Computed values

Task: estimate the r²SCAN+SOC result for Sn$_2$ZnBeAs$_4$ in I$\bar{4}$2m, No. 121 (remark: The undoped crystal's own electrons and holes change the coefficient by 10 μV/K or more up to 10¹⁸ per cm³ at 600 K and up to 10¹⁹ at 900 K, and the second set's often at heavier doping and lower temperature too. Those values, of which some even have their sign reversed, hang on the gap, and on giving electrons and holes the same relaxation time. r2SCAN usually makes a gap too narrow. HSE06 gives these bands a gap of 0.73 eV).
Answer: a-axis electrical conductivity per relaxation time σ/τ of the undoped material at 300 K 0.00064 ×10¹⁸ per Ω m s, a-axis electrical conductivity per relaxation time σ/τ of the undoped material at 600 K 0.079 ×10¹⁸ per Ω m s, a-axis electrical conductivity per relaxation time σ/τ of the undoped material at 900 K 0.57 ×10¹⁸ per Ω m s, c-axis electrical conductivity per relaxation time σ/τ of the undoped material at 300 K 0.00050 ×10¹⁸ per Ω m s, c-axis electrical conductivity per relaxation time σ/τ of the undoped material at 600 K 0.068 ×10¹⁸ per Ω m s and c-axis electrical conductivity per relaxation time σ/τ of the undoped material at 900 K 0.49 ×10¹⁸ per Ω m s

Q: What does HSE06+SOC give for electron carriers in CuLa$_2$SbS$_5$ in Ima2, No. 46?
A: The Seebeck coefficient (1e+18 cm⁻³ doping, 600 K) is -660 uV/K, the Seebeck coefficient (1e+19 cm⁻³ doping, 600 K) is -462 uV/K, the Seebeck coefficient (1e+20 cm⁻³ doping, 600 K) is -266 uV/K and the Seebeck coefficient (1e+21 cm⁻³ doping, 600 K) is -81 uV/K.

Q: What does r2SCAN give for Li$_8$N$_2$Se in I4$_1$md, No. 109?
A: The first moment of the normalized lithium partial phonon density of states is 394 cm-1, the first moment of the normalized nitrogen partial phonon density of states is 409 cm-1 and the first moment of the normalized selenium partial phonon density of states is 99 cm-1.

Q: What does r2SCAN give for Fe$_2$ZrSi$_2$ in I4/mmm, No. 139?
A: The volume is 14.3 Å³/atom.

Task: estimate the r²SCAN+SOC result for ordered CuIn$_{0.5}$Ga$_{0.5}$O$_2$ in P$\bar{3}$m1, No. 164 (remark: The undoped crystal's own electrons and holes change the coefficient by 10 μV/K or more up to 10¹⁸ per cm³ at 600 K and up to 10¹⁹ at 900 K, and the second set's often at heavier doping and lower temperature too. Those values, of which some even have their sign reversed, hang on the gap, and on giving electrons and holes the same relaxation time. r2SCAN usually makes a gap too narrow. HSE06 gives these bands a gap of 1.86 eV).
Answer: intrinsic S$_{aa}$(600 K) -322 uV/K, intrinsic S$_{aa}$(900 K) -188 uV/K, thermopower S (undoped, c direction, 600 K) -599 uV/K and thermopower S (undoped, c direction, 900 K) -409 uV/K

Task: estimate the r2SCAN result for SrSbF$_7$ in P$\bar{1}$, No. 2.
Answer: ε$_s$ 5.4

Task: estimate the HSE06+SOC result for InGa2As3 in Cc.
Answer: intrinsic Seebeck coefficient at 600 K -576 uV/K and intrinsic Seebeck coefficient at 900 K -371 uV/K

Q: What does r²SCAN+rVV10 give for ordered Mg$_{0.125}$Cd$_{0.875}$Te in F$\bar{4}$3m, No. 216 (temp. 300 K)?
A: The lattice contribution to the thermal conductivity is 4.2 W/(m K), the lattice contribution to thermal conductivity in the isotopically pure limit is 4.3 W/(m K), the lattice thermal conductivity of a polycrystal with 100 nm grains is 1.9 W/(m K), the thermal diffusivity due to phonons is 3.6 mm²/s, the isochoric heat capacity per unit volume is 1.17 MJ/(m³ K) and the specific-heat-weighted anharmonic phonon linewidth in percent of frequency is 2.4.

Q: What does r²SCAN+U and HSE06 give for ZnMnO2 in I-42d?
A: The largest longitudinal component of the piezoelectric stress tensor in any direction is 0.85 C/m², the maximum d$_{33}$ over all directions is 8.4 pC/N, the max. shear d coefficient is 16.2 pC/N, the unsigned hydrostatic piezo coefficient d$_h$ is 0.0 pC/N, the maximum longitudinal piezoelectric voltage coefficient g$_{33}$* is 98.5 mV m/N and the largest squared thickness coupling factor is 4.6 %.

Q: What does r²SCAN+SOC give for CdS in R3m, No. 160?
A: The intrinsic Seebeck coefficient at 900 K is -655 uV/K.

Q: What does r2SCAN give for TaN in P$\bar{6}$2m, No. 189?
A: The slope of ω(P) for the highest-energy phonon is 3.9 cm-1/GPa, the mode Grüneisen parameter of the highest-frequency phonon is 1.85, the lowest mode Grüneisen constant from 50 cm-1 upwards is 1.0 and the bulk modulus is 326 GPa.
Experiment gives TaN (P-62m) a bulk modulus of 288 GPa (powder, synchrotron X-ray diffraction in a diamond anvil cell).

Q: What does r²SCAN+SOC give for BiO₆PtSb in P-31c, No. 163?
A: The intrinsic S$_{aa}$(900 K) is -304 uV/K and the thermopower S (undoped, c direction, 900 K) is -508 uV/K.